- C22H24S4 in P-1: rVV10 (remark: doubtful) average electron effective mass 9.20 m_0
- titanium oxyfluoride in No. 123: MS0 theoretical electronic band gap 2.6 eV [observed: TiOF2 (cubic, Pm-3m): band gap 2.97 eV (powder, UV-Vis diffuse reflectance)]